With hybrid DFT (HSE06), we obtain for cobalt diphosphide (space group P2₁/c, monoclinic) a calculated min. direct gap of 0.77 eV. In experiments on it, the band gap is 0.34 eV (powder, temperature dependence of resistivity). With hybrid DFT (HSE06), we obtain for Cd₄Se₅Zn (space group I4̄, tetragonal) a calculated min. direct gap of 1.66 eV and a calculated electronic band gap Eg with SOC included of 1.52 eV.